manganese monoarsenide (space group Pnma) was studied in MACE-MPA-0 (machine-learned potential), where its formation enthalpy equals -0.30 eV atom⁻¹. When MnAs (kaneite, P63/mmc) is measured, the formation enthalpy is -57.3 kJ/mol (single crystal, 298.15 K).
Within MACE-MPA-0 (machine-learned potential), CoNiSn4 (space group P4/mmm) is found to have a formation enthalpy of -0.14 eV atom⁻¹.
MnFePtNi9 (space group P4mm) was studied in PBEsol, where its formation enthalpy equals -0.07 eV atom⁻¹.
ScAlN2 (space group P4/mmm) was studied in MS2 (remark: doubtful: it includes the strain energy of another functional's geometry), where its formation enthalpy equals -1.50 eV atom⁻¹.
Within PBEsol, La2Sb (space group I4/mmm) is found to have a formation enthalpy of -0.93 eV atom⁻¹. Experimentally, La2Sb (I4/mmm) has a formation enthalpy of -293.8 kJ/mol, or -1.015 eV/atom (300 K, direct-reaction isoperibol calorimetry).
InAl2BN4 (space group Pm) was studied in PET-OMAD-S (machine-learned potential), where its formation enthalpy equals -0.78 eV atom⁻¹.
LaZrAl8 (space group C2/m) was studied in LDA (remark: doubtful: it includes the strain energy of another functional's geometry), where its formation enthalpy equals -0.19 eV atom⁻¹.
Within PBE, CaSb2TiS6 (space group R3) is found to have a formation enthalpy of -1.01 eV atom⁻¹.
Within WC, Hf3Co3GeSi2 (space group P-6) (remark: doubtful: it includes the strain energy of another functional's geometry) is found to have a formation enthalpy of -0.80 eV atom⁻¹.
Within MACE-MPA-0 (machine-learned potential), HfPbO4 (space group P-4m2) is found to have a formation enthalpy of -2.26 eV atom⁻¹.
Within rev-vdW-DF2, TiSSe (space group P-3m1) is found to have a formation enthalpy of -1.21 eV atom⁻¹.
LiPbSi (space group P63/mmc) was studied in r2SCAN, where its formation enthalpy equals 0.13 eV atom⁻¹.